Within isotropic Eliashberg theory in r²SCAN, Ca$_{4}$N$_{8}$NbTa$_{3}$ (space group R$\bar{3}$m) is found to have an isotropic Migdal–Eliashberg critical temperature of 17.9 K.
Within r²SCAN+rVV10, BiSbSe$_{4}$ (space group Cm) is found to have a mass per unit volume of 6.48 g cm⁻³, an energy above the convex hull of competing phases of 10 meV atom⁻¹ and a cohesive energy of the solid of 2.99 eV/atom.
Within r²SCAN+U, Cu$_{2}$O$_{12}$Ta$_{2}$Ti$_{2}$Zn (space group P222) is found to have a mass per unit volume of 6.74 g cm⁻³ and an energy above the convex hull of competing phases of 27 meV atom⁻¹.
Experiment gives TeO3 (R-3c) a volume of 11.35 Å³/atom (diffraction). Within r2SCAN, TeO3 (space group R-3c) is found to have a V/N of 11.5 Å³ per atom.
Within r2SCAN, NbO$_{5}$U (space group P2$_{1}$/c) is found to have a mass per unit volume of 6.14 g cm⁻³ and a cohesive energy of the solid of 6.91 eV/atom.
Within r2SCAN, MgHfWO6 (space group R3) is found to have an optical permittivity ε$_{opt}$ of 4.47, a lowest zone-centre optical mode frequency of 147 cm⁻¹, a highest zone-centre vibrational frequency including the LO shift of 939 cm⁻¹ and an average frequency of the IR-active modes of 198 cm⁻¹.
As measured, CaSe (Fm-3m) has a highest zone-centre phonon of 168 cm⁻¹ (single crystal, infrared reflection). Within HSE06, CaSe (space group P6$_{3}$/mmc) is found to have a maximum phonon frequency ω$_{max}$ at Γ (HSE06, no NAC) of 287 cm⁻¹, a HSE06 I$_{IR}$ of the most intense line of 377 km/mol per formula unit, a volume-normalised total infrared band strength at the HSE06 level of 11.12 km/mol per Å³, a HSE06-calculated ratio of the strongest infrared line's strength to the summed strength of all lines of 64 % and a HSE06 frequency of the most intense IR mode of 169 cm⁻¹.
Within Ziman's formula (on r²SCAN's electron-phonon coupling, with PBEsol's spin-orbit correction), GeLi$_{3}$Pt$_{4}$ (space group Im$\bar{3}$m) (spin-orbit: if heavy) is found to have a phonon-limited TCR at 300 K (r2SCAN, including any SOC correction) of 0.361 % per K.
Within r2SCAN, the (10-11) surface of Sc2TiC3 (space group P-3m1) is found to have a work function of 3.71 eV.
Within r2SCAN, Mo$_{3}$Nb$_{5}$ (space group Im$\bar{3}$m) (spin-orbit: if heavy) is found to have a ρ$_{ph}$(300 K) along the best-conducting direction (r2SCAN, SOC-corrected where applicable) of 8.04 micro-ohm cm, a r2SCAN electrical resistivity anisotropy ratio (max/min, including any SOC correction) of 1.00, a phonon contribution to the resistivity at 77 K from Ziman's formula with the r2SCAN functional and any spin-orbit coupling (SOC) correction of 1.08 micro-ohm cm, a phonon-limited TCR at 300 K (r2SCAN, including any SOC correction) of 0.370 % per K, a Drude relaxation time at 300 K (r2SCAN, with any spin-orbit correction) of 9.1 fs and a r²SCAN intraband plasma frequency with spin-orbit coupling correction, if any of 8.16 eV.
Within r²SCAN's bands fitted to HSE06's (with spin-orbit coupling), BiSb$_{3}$Zn$_{2}$ (space group P2$_{1}$/c) is found to have a band gap used in the calculation (HSE06 with spin-orbit coupling) of 0.57 eV.
Within r²SCAN+rVV10, Br$_{3}$CdCl$_{3}$Cs$_{2}$Pb (space group R3) is found to have a formation enthalpy of -1.66 eV/atom.
As measured, SiC (F-43m) has a density of 3.2 g/cm³ (cubic, 298 K) and a cohesive energy of 6.15 eV per atom (zincblende). 3C-SiC (space group F-43m) was studied in r2SCAN, where its mass per unit volume equals 3.22 g cm⁻³, its energy above the convex hull of competing phases equals -294 meV atom⁻¹ and its cohesive energy of the solid equals 6.44 eV/atom.
Within a device simulation on DFT inputs, Br$_{4}$CdHg (space group R$\bar{3}$m) (wavelength: 355, thickness: 2000, diameter: 50, bias: 3, gap: HSE06, bands: semilocal, hole mobility: 2.1) (remark: with an input set by hand) is found to have a μ$_{p}$ in the photodiode of 2.1 cm²/Vs.
Within r2SCAN, TiAlB4 (space group P6/mmm) is found to have an electron-phonon-coupling-weighted log-average phonon energy of 51.3 meV and a λ⟨ω²⟩ (r2SCAN) of 1200 meV².
In the lab, CdTe (F-43m) shows a band gap of 1.44 eV (298 K). CdTe (space group R3m) was studied in G0W0 with spin-orbit coupling, where its computed band gap equals 1.64 eV.